[BEEF-vdW] L21 UNi2In: average volume per atom = 17.3 Å³/atom
[GGA-PBEsol] B-tantalum pentoxide, -4.5% uniaxial strain along [100]: average volume per atom = 11.7 Å³/atom [expt.: unstrained Ta2O5 (Pmmm): volume = 12.73 Å³/atom (diffraction)]
[PET-OMAD-S (machine-learned potential)] CaAg2Ge2 (I4/mmm), +1.5% biaxial strain in the (001) plane: average volume per atom = 20.1 Å³/atom [expt.: unstrained CaAg2Ge2 (I4/mmm): volume = 20.49 Å³/atom (diffraction)]
[GGA-PBEsol] SiCoGe (Pnma), +2% uniaxial strain along [010]: average volume per atom = 13.9 Å³/atom
[LDA] SrRu2S6 (P-31m): average volume per atom = 18.3 Å³/atom
[r²SCAN] CaO2 (calcium peroxide) (I4/mmm): average volume per atom = 12.0 Å³/atom
[GGA-PBEsol] Zr3TiAs4 (P3m1), at 2.5 GPa: average volume per atom = 18.7 Å³/atom
[rev-vdW-DF2] W2TiS5Te (Cm): average volume per atom = 19.9 Å³/atom
[MACE-MPA-0 (machine-learned potential)] ReMn2Ga (Fm-3m): average volume per atom = 13.1 Å³/atom
[MACE-MPA-0 (machine-learned potential)] SrMg6Zn4 (P-6m2): average volume per atom = 21.6 Å³/atom
[r²SCAN+D3(BJ)] KCl2 (Fm-3m): average volume per atom = 30.8 Å³/atom
[rigid-ion Morse (force field)] Ba2ZrGeO6 (P4/mmm), P4/mmm order with 33% unlike pairs: average volume per atom = 13.5 Å³/atom
[GGA-PBEsol] Sr4CaHg (P4/mmm): average volume per atom = 42.6 Å³/atom
[PET-OMat-S (machine-learned potential)] Pd3Ni5 (P4/mmm): average volume per atom = 12.6 Å³/atom
[GGA-PBEsol] Mo2SnB (R3m): average volume per atom = 14.7 Å³/atom
[BLYP] LaCrCl2F4 (I4/mmm), no spin: average volume per atom = 23.7 Å³/atom